Formula & Space group & Case & Functional & Remark & Result & experimental value \\
\hline
La$_{3}$Ni$_{2}$N$_{3}$Sb$_{2}$ & I4/mmm & - & HSE03 & - & density of states N(E) averaged over approximately E$_{F}$ ± 0.4 eV 0.206 states/eV per atom & - \\
Ca$_{2}$AgZn$_{4}$Ge$_{3}$ & P$\bar{4}$m2 & neutral Ge-site vacancy (VGe) (4-fold site), 30-atom cell & DFT-LDA & doubtful: the cell's symmetry or starting geometry may have kept it from a lower structure & density of states N(E) averaged over approximately E$_{F}$ ± 0.4 eV 0.353 states/eV per atom & - \\
Fe3Si & Fm-3m & Co substituting for Si, 1 in 8 & DFT (PBEsol) & - & substitution energy E$_{sub}$ 1.8 eV & - \\
chalcopyrite CuBS$_{2}$ & - & Sn substitutional on B (SnB), 1 in 8 & MS1 & - & calculated largest energy gap near the Fermi level 0.798 eV; calculated electronic gap between occupied and empty levels 0.000 eV & CuBS2 (I-42d): optical gap = 3.61 eV (at an unstated temperature, by diffuse reflectance, on a powder) \\
Sr$_{2}$Ni$_{2}$Pd$_{4}$Sn & C2 & - & optB86b-vdW & doubtful: it includes the strain energy of another functional's geometry & ΔE$_{f}$ -0.4 eV per atom & - \\
Zr$_{2}$PdAl$_{3}$ & P6$_{3}$/mmc & - & HSEsol+SOC & - & density of states N(E) averaged over approximately E$_{F}$ ± 0.4 eV 0.682 states/eV per atom & - \\
NiCuSb$_{2}$ & P$\bar{3}$m1 & - & DFT (r2SCAN) & - & unit-cell parameter a 4.063 Å; unit-cell edge length c 5.109 Å; ρ$_{calc}$ 8.316 g/cc; ⟨d$_{NN}$⟩ 2.584 Å; shortest interatomic distance 2.554 Å & a = 4.057, c = 5.134 Å (300 K, synchrotron powder XRD) \\
Ti$_{3}$Nb$_{2}$Al$_{2}$ & R$\bar{3}$m & neutral antisite Al on the Ti sublattice (AlTi) (next to 4 Al, 6 Nb and 4 Ti), 28-atom cell & DFT (r2SCAN) & - & density of states N(E) averaged over approximately E$_{F}$ ± 0.4 eV 0.898 states/eV per atom & - \\
HfZrMoN$_{3}$ & P6$_{3}$mc & neutral N-site vacancy (VN) (next to 3 Hf and 3 Zr), 48-atom cell, from the pure elements & PET-OMat-S (machine-learned potential) & - & formation energy 3.2 eV & - \\
BaAg2ZnF8 & P-1 & neutral F interstitial, 36-atom cell, from the pure elements & DFT (r2SCAN) & - & formation energy -1.4 eV & - \\
Hf$_{3}$S$_{2}$SeTe$_{3}$ & P31m & - & PBE0 & doubtful & calculated largest energy gap near the Fermi level 1.336 eV; calculated electronic gap between occupied and empty levels 1.336 eV & - \\
Fr2ScInCl6 & Fm-3m & (110) surface, 7.7 Å film & hybrid DFT (HSE06) & - & surface energy per unit area 0.1 J/m² & - \\